We ran r2SCAN on Hf3Zr2C5 (I4/mmm) and found that its calculated energy gap is 0.0 eV.
When the (110) surface of RuNi3Al4 (P4/mmm) (10.4 Å film) is calculated with HISS, the calculated energy gap is 0.0 eV.
When a (010)-oriented slab of Al2Si2O7 (thickness: approx. 12 Å, indexing: ordered cell) is calculated with HSEsol, the calculated energy gap is 6.4 eV.
When the V3Cr4(11-20) surface (R3m) (film thickness 10.1 Å) is calculated with HSE06, the calculated energy gap is 0.0 eV.
When Th4PNAs2O2 (Pm) is calculated with HSE06, the calculated energy gap is 1.2 eV.
We ran r2SCAN+rVV10 on the MgSc2N(10-10) surface (P63/mmc) (film thickness 8.3 Å) and found that its calculated energy gap is 0.0 eV.
We ran HISS+SOC on the K2PbSn2Se4(010) surface (C2/m) (film thickness 8.3 Å) and found that its calculated energy gap is 2.1 eV.
We ran M06-2X on CsCdAs (P4/nmm) and found that its calculated energy gap is 3.0 eV.
We ran WC on K2HgCl4 (C2/m) and found that its calculated energy gap is 2.4 eV.
We ran HSE06 on SrPdAgSi2 (I-4m2) and found that its calculated energy gap is 0.0 eV.
We ran PBEsol on LuBiO2 (R-3m) and found that its calculated energy gap is 0.0 eV.
We ran BLYP on the CaCo4Sn6(001) surface (I-42m) (film thickness 13.9 Å) and found that its calculated energy gap is 0.0 eV.
We ran HSE06+D3(BJ) on a sheet of NbSn2S6 (C2/m) (2 layers) and found that its calculated energy gap is 0.0 eV.
We ran HSE12s on the (100) surface of Co3Ni (Pmmn) (7.9 Å film) and found that its calculated energy gap is 0.0 eV.
We ran HSE06 on the Pb4SnSSe4(100) surface (C2/m) (film thickness 12.3 Å) and found that its calculated energy gap is 1.2 eV.
When a (11-20)-oriented slab of radium oxide (~12 Å thick, outermost Ra replaced by Sr) is calculated with HSEsol+SOC, the calculated energy gap is 2.4 eV.
When the Ba2AuO2I(11-20) surface (R-3m) (film thickness 6.5 Å) is calculated with HSE06, the calculated energy gap is 2.9 eV.
When the Cd4ZnTe5(100) surface (I-4) (film thickness 20.2 Å) is calculated with N12-SX, the calculated energy gap is 1.6 eV. When bulk Cd4ZnTe5 (alloy, F-43m) is measured, the band gap is 1.57 eV (300 K, optical transmission cut-on).
When IrPd2Sn4 (R-3m) is calculated with HSE06, the calculated energy gap is 0.0 eV.
When the Pt2PdIn4(10-11) surface (R-3m) (film thickness 10.8 Å) is calculated with HISS, the calculated energy gap is 0.0 eV.
We ran HSE06 on the SrCaAuAg(110) surface (F-43m) (film thickness 5.2 Å) and found that its calculated energy gap is 0.0 eV.
We ran PBEsol on In2GaAlTe4 (C2) and found that its calculated energy gap is 0.2 eV.
When Mn5FeCo6 (Cmmm) is calculated with HISS, the calculated energy gap is 0.0 eV.
We ran HSE06+D3 on ZrCl2I2 (C2/c) and found that its calculated energy gap is 3.3 eV.
When AgHgSI (P212121) is calculated with HSEsol, the calculated energy gap is 2.5 eV.
When the Mg2ScSn3(010) surface (Cmmm) (film thickness 14.3 Å) is calculated with LDA, the calculated energy gap is 0.0 eV.
We ran HISS on the L12-ordered CrPt3(311) surface (film thickness 5.8 Å) and found that its calculated energy gap is 0.0 eV.
When Na2Ta2SeS3 (P3m1) is calculated with HISS, the calculated energy gap is 1.1 eV.
We ran HISS on the Pt5Cu2Ga(100) surface (Pbam) (film thickness 13.4 Å) and found that its calculated energy gap is 0.0 eV.
We ran HISS on a (010) film of HfAuN (about 10 Å thick (on the ordered crystal's own axes), with Cu for the outermost Au) and found that its calculated energy gap is 0.0 eV.
We ran HSEsol on a (110)-oriented slab of La2AsSb (~9 Å thick ({100} of the parent cubic lattice)) and found that its calculated energy gap is 0.0 eV.
We ran r2SCAN+D3(BJ) on a freestanding sheet of TiSnS3Se (Pm) (layer number N = 1) and found that its calculated energy gap is 0.7 eV.